Compound	Symmetry	Theory	Lattice parameter a [Å]	b-axis lattice constant [Å]	Cell parameter along the c axis [Å]	ρ_calc [g/cm3]	Mean nearest-neighbor separation [Å]	β (conventional cell) [degrees]	lab value
monoclinic CaFeO2Cl	C2/m, #12	r2SCAN	10.04	3.824	8.774	3.315	2.166	103.8	a = 9.969, b = 3.811, c = 8.735 Å (single crystal, 295 K, single-crystal X-ray diffraction, on the paper's own axes)